Simulation summary

trigonal MgMnMo2N4 (11-20) surface (No. 164), slab thickness = 4.3 Å by r2SCAN meta-GGA -> net magnetic moment μ 0.49 Bohr magnetons per atom
FeF2 (P42/mnm), (001) surface, 4.2 Å film by DFT (PBEsol) (remark: not the ground state) -> net magnetic moment μ 1.33 Bohr magnetons per atom
triclinic copper metavanadate (100) surface, slab thickness = 10.0 Å by r2SCAN+D3(BJ) (remark: doubtful) -> net magnetic moment μ 0.11 Bohr magnetons per atom
D03 Fe3Ni by DFT (PBEsol) -> net magnetic moment μ 2.11 Bohr magnetons per atom
CoFe, thin (001)-oriented layer, ~8 Å thick ({110} of the parent cubic lattice) by r2SCAN meta-GGA -> net magnetic moment μ 2.32 Bohr magnetons per atom
β-FeB (Pnma) by DFT (PBE) -> net magnetic moment μ 0.61 Bohr magnetons per atom [expt.: saturation moment per atom 0.56 μB (extrapolated to 0 K)]
MoNi, thin (001)-oriented layer, t_film ≈ 11 Å, surface ∥ parent {001}_tet, Nb replacing the outermost Mo by r2SCAN meta-GGA -> net magnetic moment μ 0.21 Bohr magnetons per atom
rhombohedral vanadium(III) chloride (No. 148), atomically thin sheet, 2-layer slab by r2SCAN meta-GGA -> net magnetic moment μ 0.50 Bohr magnetons per atom
orthorhombic CoMnNiPd (110) surface (No. 25), slab thickness = 4.2 Å by DFT (PBEsol) -> net magnetic moment μ 1.66 Bohr magnetons per atom
β-cobalt by r2SCAN meta-GGA -> net magnetic moment μ 1.82 Bohr magnetons per atom [expt.: saturation moment per atom 1.7 μB (close-packed cubic)]
monoclinic CuI6Ni2 (No. 12) by PBE+D3(BJ) (remark: not the ground state) -> net magnetic moment μ 0.39 Bohr magnetons per atom
FeAg (P4/mmm) by DFT (PBE) -> net magnetic moment μ 1.44 Bohr magnetons per atom
cubic CoCu3 (111) surface (No. 221), slab thickness = 4.1 Å by PW91 -> net magnetic moment μ 0.43 Bohr magnetons per atom
orthorhombic Cu2Fe4NiPt (No. 38) by r2SCAN meta-GGA -> net magnetic moment μ 1.58 Bohr magnetons per atom
β-CoH2O2, atomically thin sheet, 3-layer slab by r2SCAN+rVV10 -> net magnetic moment μ 0.60 Bohr magnetons per atom
trigonal AgCrTe2 (11-20) surface (No. 164), slab thickness = 6.3 Å by HSE06 hybrid DFT -> net magnetic moment μ 0.75 Bohr magnetons per atom
VTaO4 (Cmmm) by r2SCAN meta-GGA -> net magnetic moment μ 0.33 Bohr magnetons per atom
tetragonal CuRh2 (101) surface (No. 140), slab thickness = 9.1 Å by DFT (PBE) -> net magnetic moment μ 0.09 Bohr magnetons per atom
Ge4NbSi2Ta2, thin (001)-oriented layer, thickness t ≈ 13 Å (ordered-cell indices), V substitution at the outermost Ge sites by DFT-LDA -> net magnetic moment μ 0.12 Bohr magnetons per atom
rhombohedral Co3Mn (No. 166) by DFT-LDA -> net magnetic moment μ 1.91 Bohr magnetons per atom [expt.: Co0.75Mn0.25 (alloy, Fm-3m): saturation moment per atom 0.5 μB (magnetisation)]
monoclinic MnSi4Ta (100) surface (No. 12), slab thickness = 15.6 Å by DFT (PBE) -> net magnetic moment μ 0.18 Bohr magnetons per atom
B20 manganese monogermanide by r2SCAN meta-GGA -> net magnetic moment μ 1.21 Bohr magnetons per atom [expt.: saturation moment per atom 0.95 μB (B20, in a saturating field, 5 K, approximate; field-induced technical saturation above about 13 T, helimagnet, magnetization curves)]
tetragonal SRO (No. 140) by DFT (PBE) -> net magnetic moment μ 0.38 Bohr magnetons per atom [expt.: SrRuO3 (orthorhombic perovskite, Pnma): saturation moment per atom 0.28 μB]
1T-chromium ditelluride (No. 164), atomically thin sheet, 2-layer slab by rev-vdW-DF2 -> net magnetic moment μ 0.82 Bohr magnetons per atom
CuAl2-type chromium diantimonide by DFT (PBEsol) -> net magnetic moment μ 0.63 Bohr magnetons per atom [expt.: saturation moment per atom 0.4 μB (saturation moment)]
HfS8V2Zr, atomically thin sheet by r2SCAN+rVV10 -> net magnetic moment μ 0.17 Bohr magnetons per atom
L12 FeNi3 (111) surface, slab thickness = 4.1 Å by DFT-LDA -> net magnetic moment μ 1.16 Bohr magnetons per atom
monoclinic AgP2Se6V (No. 5) by DFT-LDA -> net magnetic moment μ 0.20 Bohr magnetons per atom [expt.: saturation moment per atom 0.15 μB (isothermal magnetization)]
B-phase vanadium dioxide by DFT (PBEsol) -> net magnetic moment μ 0.33 Bohr magnetons per atom
CrFe2 (P-3m1) by RPBE -> net magnetic moment μ 1.23 Bohr magnetons per atom
zirconium mononitride, thin (10-10)-oriented layer, approx. thickness 8 Å, Mo instead of the outermost Zr by r2SCAN meta-GGA -> net magnetic moment μ 0.18 Bohr magnetons per atom
orthorhombic CdIrO3 (No. 63) by DFT-LDA -> net magnetic moment μ 0.00 Bohr magnetons per atom